Ca3CoO (space group Pm-3m), spins parallel | HSE06 | calculated band-gap energy 0.00 eV
FePd8Cu2 (space group C2/m), biaxially strained by -2% in the (001) plane | PBEsol | calculated band-gap energy 0.00 eV
Ca2CoCuO4 (space group Immm), Immm atomic arrangement with 50% mixed pairs | r2SCAN+rVV10 | calculated band-gap energy 0.00 eV
In3Ga4P4As3 (space group R3m) | HSE06 | calculated band-gap energy 0.94 eV
In2TeSe, 2D sheet | HSEsol | calculated band-gap energy 1.89 eV
vacancy-ordered double perovskite cesium chloroplatinate (space group Fm-3m) | DSH | calculated band-gap energy 5.00 eV; vs expt.: optical gap = 2.16 eV (powder)
C22H4F8O2 (space group P-1), external pressure of 6 GPa | HISS | calculated band-gap energy 2.19 eV
Ni2PtAl3 (space group P3m1) | r2SCAN | calculated band-gap energy 0.00 eV
PICl6 (space group P-42_1m) | M08-SO | calculated band-gap energy 6.28 eV
Mg2Cd2S2TeSe (space group P4/mmm) | HSE12s+SOC | calculated band-gap energy 0.00 eV
Mg2ZrTiO6 (space group R3), biaxially strained by -2.4% in the (11-20) plane | GW (G0W0@PBEsol) | calculated band-gap energy 5.76 eV
CaZnOS (calcium zinc oxysulfide) (space group P6_3mc) | DD-RSH-CAM | calculated band-gap energy 4.89 eV; vs expt.: optical gap = 4.5 eV (the peak of the host exciton's band, not its onset, at 10 K, by luminescence excitation spectroscopy, on a powder)
SnZnSSe (space group P3m1), ε_biax = +3% in the (0001) plane, all other strains zero | TASK | calculated band-gap energy 1.79 eV
C12H12N2Te2 (space group P-1) | rVV10 | calculated band-gap energy 1.11 eV
NiAs-type NbS (space group P63/mmc), at 2.5 GPa | PBEsol+DMFT | calculated band-gap energy 0.00 eV
C16H14IN3Te2 (space group P1) | rVV10 | calculated band-gap energy 1.78 eV
ZrMoCN (space group P3m1) | PBEsol | calculated band-gap energy 0.00 eV
Al2Ga2PAs3 (space group F-43m) | SCAN0 | calculated band-gap energy 2.83 eV
Ba4ZrSn2RuO12 (space group R-3m) | HSEsol | calculated band-gap energy 2.21 eV
LuScSi (space group I4/mmm) | LAK | calculated band-gap energy 0.00 eV
Ag3VSe4 (space group P-43m) | HSE06 | calculated band-gap energy 1.60 eV
Nb2Mo2CN2 (space group Imm2) | HISS | calculated band-gap energy 0.00 eV
SrAg2Te2 (space group I4/mmm) | HISS | calculated band-gap energy 1.58 eV
gupeiite (triiron silicide), uniaxially strained by -2.4% along [001] | PBEsol+DMFT | calculated band-gap energy 0.00 eV; vs expt.: unstrained Fe3Si (Fm-3m): band gap = 0 eV (metallic, no gap)
CsGeSbI6 (space group P-31m) | GW (G0W0@PBE) | calculated band-gap energy 1.25 eV
C10H8N2S2 (space group P21/c) | HSE06+D3(BJ) | calculated band-gap energy 3.54 eV
WMoRuCo5 (space group C2) | HSE06 | calculated band-gap energy 0.00 eV
H2CdF4 (space group C2/m) | DSH | calculated band-gap energy 10.31 eV
FeSn (iron monostannide) (space group P6/mmm) | LDA | calculated band-gap energy 0.00 eV; vs expt.: band gap = 0 eV (metallic, no gap)
BaPtPb (space group P2_13) | WC | calculated band-gap energy 0.00 eV
CdVO3 (space group I4/mcm) | r2SCAN | calculated band-gap energy 0.00 eV
RuCu2Pt2Pd4 (space group Imm2) | LDA | calculated band-gap energy 0.00 eV